hexagonal cadmium(II) telluride, +4.5% shear deformation between [0001] and [112̄0]
functional: r2SCANh
calculated band gap: 1.62 eV
expt.: CdTe (P63mc): band gap = 1.47 eV (film, UV-Vis absorption)

TcPt₃O₆ in Cmmm
functional: r2SCAN
remark: doubtful
calculated band gap: 0.00 eV

SrZnGe₂O₆ in R3̄
functional: DSH
calculated band gap: 6.82 eV

ZrTi₆C₂N₅ in Cm, -2% [010] uniaxial strain
functional: SOGGA
calculated band gap: 0.00 eV

delafossite YCuO₂ in R3̄m, under biaxial strain of +3% in the (0001) plane, other dimensions fixed
functional: HSE06
calculated band gap: 3.94 eV
expt.: unstrained YCuO2 (phase not stated): optical gap = 3.5 eV

FeRh₅Ni₂ in I4/mmm
functional: PBEsol+DMFT
calculated band gap: 0.00 eV

La4SbP2Se in P2/m
functional: MS0
calculated band gap: 0.00 eV

ordered GeSe₀.₅Te₀.₅ in Pmn2₁
functional: vdW-DF3-opt1
calculated band gap: 0.41 eV